A free-standing 2D crystal of hafnium titanium tin sulfide (Hf₂TiSnS₈) in Cm (2 ML) was studied in PBE+D3(BJ), where its computed VBM–CBM gap equals 0.54 eV.
Within vdW-DF2, ScSnSbTe₄ in R3m is found to have a computed VBM–CBM gap of 0.42 eV.
Within HSE06@PBE, a free-standing 2D crystal of ordered GeS₀.₅Se₀.₅ in P2₁/m (2 ML) is found to have a computed VBM–CBM gap of 1.80 eV. Measurements on bulk GeS0.5Se0.5 (alloy, Pnma) find a band gap of 1.28 eV (optical absorption).
zinc blende Si₀.₅Ge₀.₅ in F-43m was studied in HSE, where its computed VBM–CBM gap equals 1.19 eV. As measured, Si0.5Ge0.5 (alloy, amorphous) has an optical gap of 1.43 eV (film, hydrogenated a-Si,Ge:H, about 50 at.% Ge, magnetron sputtered, Tauc plot).
Li₂HCl in R-3m was studied in GGA-PBE, where its computed VBM–CBM gap equals 4.12 eV.
ordered Ga₀.₈Al₀.₂As in I-4 was studied in HSE06@PBE, where its computed VBM–CBM gap equals 1.45 eV. In experiments on Ga0.8Al0.2As (alloy, F-43m), the band gap is 1.7 eV (film, host layers of quantum well solar cell).
The (0 0 1) facet of Na₄OBr₂ in I4/mmm (14.5-Å-thick slab) was studied in GGA-PBE, where its computed VBM–CBM gap equals 2.20 eV.
The (11-20) facet of ZrSiC₂ in R3m (6.6-Å-thick slab) was studied in GGA-PBEsol, where its computed VBM–CBM gap equals 0.74 eV.
Within GGA-PBEsol, the (11-20) facet of GeSiC in P3m1 (6.6-Å-thick slab) is found to have a computed VBM–CBM gap of 0.00 eV.
A free-standing 2D crystal of silver copper fluoride (AgCuF₄) in P2₁/c (1-layer) was studied in PBE+D3 (remark: doubtful: the gap is so narrow that the bands may be crossed or inverted), where its computed VBM–CBM gap equals 0.08 eV.
thortveitite-type In₂Si₂O₇ was studied in DFT-LDA, where its computed VBM–CBM gap equals 2.72 eV.
NaLi2N3O6 in Imm2 was studied in r²SCAN0, where its computed VBM–CBM gap equals 5.06 eV.
Within GGA-PBE, the (0 1 0) facet of ordered Hf₀.₅Ti₀.₅O₂ in P2₁/m (7.3-Å-thick slab) is found to have a computed VBM–CBM gap of 3.44 eV. Measurements on Hf0.5Ti0.5O2 (orthorhombic, Pbcn) find an optical gap of 3.42 eV (nanostructure, nanocrystalline sputtered film, allowed indirect transition, optical transmission).
The (111) surface of Cu in Fm-3m (8.4 Å film) was studied in GGA-PBE, where its computed VBM–CBM gap equals 0.00 eV. Measurements on bulk Cu (Fm-3m) find a band gap of 0 eV (a metal, no gap).
Within revPBE, AlN in Fm-3m is found to have a computed VBM–CBM gap of 4.54 eV. Measurements on AlN (adamantine, P63mc) find a band gap of 6.2 eV (300 K).
Within GGA-PBE, the (0 0 1) facet of MgSiO₃ in C2/m (11.1-Å-thick slab) is found to have a computed VBM–CBM gap of 2.59 eV. Measurements on bulk MgSiO3 (enstatite, Pbca) find a band gap of 8.8 eV (300 K, normal-incidence specular reflectance).
The (0001) facet of beta-Si₃N₄ in P6₃/m (7.3-Å-thick slab) was studied in GGA-PBE, where its computed VBM–CBM gap equals 1.86 eV. When bulk Si3N4 (amorphous) is measured, the band gap is 5.0 eV (298 K).
Within HSE06@PBE, the (11-20) surface of Cd2SSe in R3m (4.3 Å film) is found to have a computed VBM–CBM gap of 2.81 eV.
Within LAK, V₅B₂Pb in I4/mcm is found to have a computed VBM–CBM gap of 0.00 eV.
YTaBr5Cl3 in P1 was studied in HSE06@PBE, where its computed VBM–CBM gap equals 2.71 eV.
The (010) surface of WGeSi in Cmmm (12.1 Å film) was studied in GGA-PBE, where its computed VBM–CBM gap equals 0.00 eV.
The (0 0 1) facet of rutile SnO₂ (9.6-Å-thick slab) was studied in HSE06@PBE, where its computed VBM–CBM gap equals 2.25 eV. Experiment gives bulk SnO2 (tetragonal, P42/mnm) a band gap of 3.6 eV.
Within PBEsol0, Pb₃Sn₂GeP₆ in P31m is found to have a computed VBM–CBM gap of 1.75 eV.
The (0 1 0) facet of ordered Sn₀.₅Ge₀.₅O₂ in Cmmm (10.0-Å-thick slab) was studied in GGA-PBE, where its computed VBM–CBM gap equals 0.85 eV.
palladium nickel silicide (PdNiSi₂) in P2₁/m was studied in DFT-LDA, where its computed VBM–CBM gap equals 0.00 eV.
Within HSE03, the (1 0 0) facet of indium gallium arsenide (In₂GaAs₃) in I-4m2 (4.2-Å-thick slab) is found to have a computed VBM–CBM gap of 1.68 eV.
The (0 0 1) facet of hafnium oxide (HfO₂) in Pbca (5.1-Å-thick slab) was studied in DFT-LDA, where its computed VBM–CBM gap equals 3.00 eV. In the lab, bulk HfO2 (amorphous) shows a band gap of 5.7 eV (electron energy loss spectroscopy).
The (11-20) facet of Si₉C in R3m (7.4-Å-thick slab) was studied in GGA-PBEsol, where its computed VBM–CBM gap equals 0.00 eV.
The (0 1 0) facet of ordered Hf₀.₂₅Zr₀.₅Ti₀.₂₅O₂ in Cmmm (3.4-Å-thick slab) was studied in GGA-PBE, where its computed VBM–CBM gap equals 0.00 eV.
Hf₂O₂STe in P2₁ was studied in B3LYP, where its computed VBM–CBM gap equals 3.16 eV.
InGaAlSb3 in Imm2 was studied in HSE, where its computed VBM–CBM gap equals 1.00 eV.
Within GGA-PBEsol, a slab model of the (0001) surface of Co (approximately 10 Å thick, with Ni on the outermost Co sites) is found to have a computed VBM–CBM gap of 0.00 eV.